{"compound": "Ga3Al2PAs4", "space_group": "R3m", "method": "SevenNet-l3i5 (machine-learned potential)", "C44 [GPa]": 28.12, "Voigt-Reuss-Hill Poisson ratio ν_VRH": 0.290, "theoretical Vickers hardness (Hv, empirical model) [GPa]": 4.819}
{"compound": "Ge₃C", "space_group": "R3m", "method": "PET-OMat-S (machine-learned potential)", "C44 [GPa]": 49.50}
{"compound": "ordered Cd₀.₄Zn₀.₆S₀.₆Se₀.₄", "space_group": "R3m", "method": "MACE-MPA-0+D3(BJ) (machine-learned potential)", "C44 [GPa]": 16.43, "Voigt-Reuss-Hill Poisson ratio ν_VRH": 0.351, "longitudinal wave velocity of the polycrystalline aggregate [km/s]": 4.309, "aggregate shear-wave velocity VS [km/s]": 2.064, "Debye temperature (elastic) [K]": 242.7}
{"compound": "Cd₂AsCl", "space_group": "P3m1", "method": "MACE-MPA-0+D3(BJ) (machine-learned potential)", "remark": "doubtful: it relaxed to a cell whose proportions differ from the given one's by over 8%", "C44 [GPa]": 6.30, "Voigt-Reuss-Hill Poisson ratio ν_VRH": 0.442, "longitudinal wave velocity of the polycrystalline aggregate [km/s]": 2.721, "aggregate shear-wave velocity VS [km/s]": 0.880, "Debye temperature (elastic) [K]": 98.36}
{"compound": "Fe₃Co₂Ni₃", "space_group": "P-4m2", "method": "SevenNet-l3i5 (machine-learned potential)", "C44 [GPa]": 136.9, "Voigt-Reuss-Hill Poisson ratio ν_VRH": 0.319}
{"compound": "HfZr₅", "space_group": "P6/mmm", "method": "PET-OMAD-S (machine-learned potential)", "C44 [GPa]": 22.57, "highest zone-center phonon frequency of the computed cell [cm^-1]": 199.9, "enthalpy of mixing ΔH_mix with respect to pure P6/mmm zirconium and P6/mmm hafnium [meV per atom]": -13.42}
{"compound": "ilmenite LiNbO₃", "method": "MACE-MPA-0 (machine-learned potential)", "C44 [GPa]": 15.18}
{"compound": "alpha-CuInSe₂", "method": "GGA-PBE", "C44 [GPa]": 30.53, "Voigt-Reuss-Hill Poisson ratio ν_VRH": 0.321, "longitudinal wave velocity of the polycrystalline aggregate [km/s]": 3.871, "aggregate shear-wave velocity VS [km/s]": 1.986, "Debye temperature (elastic) [K]": 225.3, "expt.": "Poisson's ratio = 0.35 (polycrystal, 295 K, from pulse-echo speeds of sound), longitudinal speed of sound = 3.77 km/s (diamond-like, literature experiment), transverse speed of sound = 1.982 km/s (polycrystal, 295 K, ultrasonic pulse-echo), Debye temperature = 228 K (calorimetric, adiabatic microcalorimetry from 2 K)"}
{"compound": "BeFeNi₂", "space_group": "P4/mmm", "method": "SevenNet-0 (machine-learned potential)", "C44 [GPa]": 25.68, "Voigt-Reuss-Hill Poisson ratio ν_VRH": 0.410, "longitudinal wave velocity of the polycrystalline aggregate [km/s]": 5.057, "aggregate shear-wave velocity VS [km/s]": 1.970, "Debye temperature (elastic) [K]": 306.3}
{"compound": "MoSi4C5", "space_group": "R3m", "method": "GFN1-xTB (tight binding)", "C44 [GPa]": 85.52}
{"compound": "BaAl₂P₂", "space_group": "P6₃/mmc", "method": "MACE-MPA-0 (machine-learned potential)", "C44 [GPa]": 47.69, "Voigt-Reuss-Hill Poisson ratio ν_VRH": 0.247, "longitudinal wave velocity of the polycrystalline aggregate [km/s]": 5.914, "aggregate shear-wave velocity VS [km/s]": 3.427, "Debye temperature (elastic) [K]": 391.0}
{"compound": "Ca2Ni5Zn5", "space_group": "P-3m1", "method": "MACE-MPA-0 (machine-learned potential)", "C44 [GPa]": 44.38}
{"compound": "ordered Ge₀.₅Si₀.₅CrTe₃", "space_group": "R3", "method": "MACE-MPA-0+D3(BJ) (machine-learned potential)", "C44 [GPa]": 12.37}
{"compound": "TiHfCN", "space_group": "P4mm", "method": "PET-OMAD-S (machine-learned potential)", "C44 [GPa]": 145.7, "Voigt-Reuss-Hill Poisson ratio ν_VRH": 0.213, "expt.": "TiHfCN (alloy, Fm-3m): Poisson's ratio = 0.21 (sound velocity)"}
{"compound": "chalcopyrite CdGeAs2", "space_group": "I-42d", "method": "GGA-PBEsol", "C44 [GPa]": 38.25, "Voigt-Reuss-Hill Poisson ratio ν_VRH": 0.296, "longitudinal wave velocity of the polycrystalline aggregate [km/s]": 4.218, "aggregate shear-wave velocity VS [km/s]": 2.271, "Debye temperature (elastic) [K]": 258.2, "expt.": "C44 = 42.1 GPa (chalcopyrite, single crystal, 290 K, ultrasonic wave velocity), Poisson's ratio = 0.32, longitudinal speed of sound = 3.78 km/s, Debye temperature = 253 K (single crystal)"}
{"compound": "RuCoNi₂Si₈", "space_group": "R-3m", "method": "PET-OMat-S (machine-learned potential)", "C44 [GPa]": 42.31}
{"compound": "ordered HgS₀.₂Se₀.₈", "space_group": "R3m", "method": "Stillinger-Weber (force field)", "C44 [GPa]": 17.82, "Voigt-Reuss-Hill Poisson ratio ν_VRH": 0.339, "longitudinal wave velocity of the polycrystalline aggregate [km/s]": 3.150, "aggregate shear-wave velocity VS [km/s]": 1.556, "Debye temperature (elastic) [K]": 172.3}
{"compound": "ordered Hf₀.₂₅Zr₀.₅Ti₀.₂₅N", "space_group": "R3m", "method": "MACE-MPA-0 (machine-learned potential)", "C44 [GPa]": 147.1, "Voigt-Reuss-Hill Poisson ratio ν_VRH": 0.281}
{"compound": "TaNbCN", "space_group": "P3m1", "method": "MACE-MPA-0 (machine-learned potential)", "C44 [GPa]": 61.24, "Voigt-Reuss-Hill Poisson ratio ν_VRH": 0.334}
{"compound": "CoCu", "space_group": "P-6m2", "method": "MEAM (force field)", "C44 [GPa]": 52.06, "Voigt-Reuss-Hill Poisson ratio ν_VRH": 0.354, "longitudinal wave velocity of the polycrystalline aggregate [km/s]": 5.673, "aggregate shear-wave velocity VS [km/s]": 2.695, "Debye temperature (elastic) [K]": 398.6}
{"compound": "MoFePt₂", "space_group": "P4/mmm", "method": "MACE-MPA-0 (machine-learned potential)", "C44 [GPa]": 139.6, "Voigt-Reuss-Hill Poisson ratio ν_VRH": 0.292, "longitudinal wave velocity of the polycrystalline aggregate [km/s]": 5.210, "aggregate shear-wave velocity VS [km/s]": 2.823, "Debye temperature (elastic) [K]": 382.4}
{"compound": "WOSe", "space_group": "P-6m2", "method": "LDA", "remark": "doubtful", "C44 [GPa]": 12.83, "Voigt-Reuss-Hill Poisson ratio ν_VRH": 0.346}
{"compound": "Sn₃PtSe₂S₆", "space_group": "R-3m", "method": "PET-OMat-S (machine-learned potential)", "C44 [GPa]": 25.75, "highest zone-center phonon frequency of the computed cell [cm^-1]": 324.8, "energy of mixing ΔE_mix (reference states: Sn₃PtS₈ and Sn₃PtSe₈, both in space group R-3m) [meV per atom]": 7.606, "Voigt-Reuss-Hill Poisson ratio ν_VRH": 0.246, "longitudinal wave velocity of the polycrystalline aggregate [km/s]": 3.758, "aggregate shear-wave velocity VS [km/s]": 2.181}
{"compound": "ordered Sn₀.₂₅Ge₀.₃₇₅Si₀.₃₇₅", "space_group": "R3m", "method": "PET-OMat-S (machine-learned potential)", "C44 [GPa]": 33.02}
{"compound": "Ba₂FeTaO₆", "space_group": "P4/mmm", "method": "SevenNet-0 (machine-learned potential)", "C44 [GPa]": 86.33}
{"compound": "Hf₅Zr₂N₇", "space_group": "R-3m", "method": "PET-OMAD-S (machine-learned potential)", "C44 [GPa]": 197.1, "Voigt-Reuss-Hill Poisson ratio ν_VRH": 0.255}
{"compound": "ordered Mg₀.₅Zn₀.₅SiO₃", "space_group": "R3", "method": "MACE-MPA-0 (machine-learned potential)", "C44 [GPa]": 55.92, "highest zone-center phonon frequency of the computed cell [cm^-1]": 749.5, "Voigt-Reuss-Hill Poisson ratio ν_VRH": 0.285, "longitudinal wave velocity of the polycrystalline aggregate [km/s]": 8.252, "aggregate shear-wave velocity VS [km/s]": 4.524, "Debye temperature (elastic) [K]": 717.1}
{"compound": "BaSr₂Ti₃O₉", "space_group": "P-3m1", "method": "MACE-MPA-0 (machine-learned potential)", "C44 [GPa]": 101.4, "Voigt-Reuss-Hill Poisson ratio ν_VRH": 0.245, "longitudinal wave velocity of the polycrystalline aggregate [km/s]": 7.725, "aggregate shear-wave velocity VS [km/s]": 4.487, "Debye temperature (elastic) [K]": 637.9}
{"compound": "ordered In₀.₆Ga₀.₄As₀.₂Sb₀.₈", "space_group": "R3m", "method": "PET-OMat-S (machine-learned potential)", "C44 [GPa]": 19.17}
{"compound": "SnSi₂CGe₂", "space_group": "P3m1", "method": "GGA-PBEsol", "remark": "doubtful", "C44 [GPa]": 50.09, "Voigt-Reuss-Hill Poisson ratio ν_VRH": 0.232, "theoretical Vickers hardness (Hv, empirical model) [GPa]": 8.949, "longitudinal wave velocity of the polycrystalline aggregate [km/s]": 5.994, "aggregate shear-wave velocity VS [km/s]": 3.542, "Debye temperature (elastic) [K]": 434.3}
{"compound": "ScGaAl₂O₆", "space_group": "R3", "method": "MACE-MPA-0 (machine-learned potential)", "C44 [GPa]": 90.37, "Voigt-Reuss-Hill Poisson ratio ν_VRH": 0.288, "longitudinal wave velocity of the polycrystalline aggregate [km/s]": 8.597, "aggregate shear-wave velocity VS [km/s]": 4.687, "Debye temperature (elastic) [K]": 727.4}
{"compound": "CuZnS2", "space_group": "P3m1", "method": "PET-MAD-S 1.6 (machine-learned potential)", "C44 [GPa]": 20.68}